When NO3Br (P212121) is measured, a = 4.032, b = 6.849, c = 12.014 Å (single crystal, 190 K, single-crystal X-ray diffraction, on the paper's own axes). With HSE06+D3, we obtain for NO3Br (P212121) (remark: doubtful: two programs disagree under rVV10) a lattice constant b of 6.688 Å.
With DFT-r2SCAN, we obtain for an antimony atom occupying a platinum lattice site (Sb_Pt) in CsHPtF6 (C2) (substituted fraction x = 1/4) (remark: doubtful) a lattice constant b of 8.638 Å, a lattice constant c of 4.931 Å and a change in volume per atom of 2.666 %.
Calculations on a tin atom occupying a germanium lattice site (Sn_Ge) (site 1 of 2) in germanium disulphide (GeS2) (Fdd2) (substituted fraction x = 1/12) with DFT-HSE06 yield a lattice constant b of 23.04 Å and a mean distance from the doped site to its 4 nearest neighbours of 2.404 Å.
With HSE06+D3, we obtain for MoSSe (Pnnm) (remark: doubtful: two programs disagree under rev-vdW-DF2) a lattice constant b of 12.84 Å.
Calculations on CuNiAl3 (Cmcm) with DFT-r2SCAN (remark: doubtful) yield a lattice constant b of 16.82 Å.